Calculated properties

## ordered In₀.₅Ga₀.₅Se₀.₅Te₀.₅ (P3m1), sheet, 3-layer slab
GLLB-SC results
calculated lowest direct band-gap energy E_dir: 0.690 eV

## In₃Ga₃Sb₂As₄(010) surface (Cm), thickness t = 12.8 Å
PBEsol results
calculated lowest direct band-gap energy E_dir: 0.505 eV

## cadmoselite (CdSe), (10-10) face, thickness t = 7.5 Å
PBEsol results
calculated lowest direct band-gap energy E_dir: 1.310 eV
observed: bulk CdSe (α, P63mc): band gap = 1.74 eV (298 K)

## SnSi₂(010) surface (Imm2), H-passivated thin film, t = 18.6 Å
r2SCAN results
calculated lowest direct band-gap energy E_dir: 0.712 eV

## Li₃AlGa₂S₃Se₃(010) surface (Cm), thickness t = 5.5 Å
r2SCAN results
calculated lowest direct band-gap energy E_dir: 2.044 eV

## scheelite-type YVO₄(001) surface (I4₁/a), thickness t = 11.1 Å
r2SCAN results
calculated lowest direct band-gap energy E_dir: 3.091 eV
observed: bulk YVO4 (zircon, I41/amd): band gap = 3.8 eV (single crystal, optical absorption and reflectance)

## ilmenite LiNbO₃(11-20) surface, thickness t = 10.4 Å
PBE results
calculated lowest direct band-gap energy E_dir: 3.804 eV
observed: bulk LiNbO3 (R3c): smallest direct gap = 4.3 eV (single crystal, 298 K, direct transition)

## In₂NP(11-20) surface (P3m1), thickness t = 9.7 Å
r2SCAN results
calculated lowest direct band-gap energy E_dir: 0.497 eV

## ordered GaP₀.₄As₀.₆(100) surface (Imm2), thickness t = 7.9 Å
HSE06@PBE results
remark: doubtful: the k-points may have missed a band edge, or a crossing of bands
calculated lowest direct band-gap energy E_dir: 1.775 eV
observed: bulk GaP0.4As0.6 (alloy, F-43m): band gap = 1.91 eV (300 K)

## zincblende SiC(110) surface, H-passivated thin film, t = 7.7 Å
GLLB-SC results
calculated lowest direct band-gap energy E_dir: 3.676 eV
observed: bulk SiC (cubic, F-43m): smallest direct gap = 6.0 eV (300 K)

## ordered Al₀.₂₅Ga₀.₇₅N (Cm)
HSEsol results
calculated lowest direct band-gap energy E_dir: 3.727 eV
observed: Al0.25Ga0.75N (alloy, P63mc): band gap = 3.95 eV (film, 106 nm, 300 K, spectroscopic ellipsometry)

## cubic diamond (C), (111) face, H-passivated thin film, t = 22.6 Å
r²SCAN+rVV10 results
calculated lowest direct band-gap energy E_dir: 2.883 eV
observed: bulk C (diamond, Fd-3m): smallest direct gap = 7.4 eV (298 K)

## α-quartz GeO2 (P3121), (0001) surface, 5.8 Å film
PBE0@PBE results
calculated lowest direct band-gap energy E_dir: 4.564 eV
observed: bulk GeO2 (hexagonal, quartz type, P3121): band gap = 6.6 eV

## ordered Al₀.₅In₀.₅N(11-20) surface (R3m), thickness t = 6.6 Å
PBE results
calculated lowest direct band-gap energy E_dir: 1.258 eV
observed: Al0.5In0.5N (alloy, wurtzite, P63mc): optical gap = 2.56 eV (film, sputtered on sapphire, degenerate n-type 10^20-10^21 cm-3, Burstein-Moss shifted)

## rock-salt MgSe (Fm-3m), (110) surface, 9.7 Å film
LDA results
calculated lowest direct band-gap energy E_dir: 0.606 eV
observed: bulk MgSe (zinc blende, F-43m): band gap = 4.05 eV (300 K)

## zinc-blende InP (F-43m), (110) surface, 10.4 Å film
WC results
calculated lowest direct band-gap energy E_dir: 1.115 eV
observed: bulk InP (zincblende, F-43m): band gap = 1.42 eV (direct)

## SnSSe (P6₃mc), sheet, 3-layer slab
LDA results
calculated lowest direct band-gap energy E_dir: 0.718 eV

## B1 CaS(001) surface, thickness t = 11.3 Å
HSE06 results
calculated lowest direct band-gap energy E_dir: 3.508 eV
observed: bulk CaS (NaCl type, Fm-3m): smallest direct gap = 5.34 eV (single crystal, 2 K, direct gap at X point)

## ordered Ga₀.₄Al₀.₆As(100) surface (I-4m2), thickness t = 8.1 Å
PBE results
calculated lowest direct band-gap energy E_dir: 1.440 eV

## Hf₂ZrS₂Se₄ (Cm), sheet, 2-layer slab
LDA results
calculated lowest direct band-gap energy E_dir: 1.245 eV

## BiTeI (P6₃mc), sheet, layer count 1
PBE0@PBE results
calculated lowest direct band-gap energy E_dir: 3.075 eV
observed: bulk BiTeI (P-3m1): band gap = 0.38 eV

## Ge3Si (P63mc), (10-10) surface, 13.7 Å film, hydrogen-capped
LDA results
calculated lowest direct band-gap energy E_dir: 0.607 eV

## MgSn₂GeO₄ (Pm), sheet, layer count 1
r²SCAN+rVV10 results
calculated lowest direct band-gap energy E_dir: 2.710 eV

## ordered In₀.₅Ga₀.₅Se (Pmn2₁)
HSE06@PBE results
calculated lowest direct band-gap energy E_dir: 1.131 eV

## ullmannite-type PdSbS(001) surface, thickness t = 12.5 Å
r²SCAN+rVV10 results
remark: doubtful: the gap is so narrow that the bands may be crossed or inverted
calculated lowest direct band-gap energy E_dir: 0.234 eV

## HfSnS₂Se₂ (P2/m)
HSE06 results
calculated lowest direct band-gap energy E_dir: 0.820 eV

## ordered W₀.₅Mo₀.₅O₃ (Pmc2₁), sheet, layer count 1
LAK results
calculated lowest direct band-gap energy E_dir: 2.603 eV

## ordered AlP₀.₆As₀.₄ (R3m)
HSE06 results
calculated lowest direct band-gap energy E_dir: 3.054 eV

## zincblende Si₀.₅Ge₀.₅(110) surface, H-passivated thin film, t = 3.9 Å
revPBE results
calculated lowest direct band-gap energy E_dir: 2.221 eV

## zincblende AlSb(110) surface, thickness t = 17.6 Å
HSE06 results
calculated lowest direct band-gap energy E_dir: 1.907 eV
observed: bulk AlSb (zincblende, F-43m): smallest direct gap = 2.22 eV (298 K, electroreflectance)

## cinnabar (HgS)
HSE06 results
calculated lowest direct band-gap energy E_dir: 1.923 eV
observed: band gap = 2.1 eV (cinnabar (alpha), direct)

## ordered Sc₀.₅In₀.₅N(11-20) surface (R-3m), thickness t = 6.5 Å
B3LYP results
calculated lowest direct band-gap energy E_dir: 1.226 eV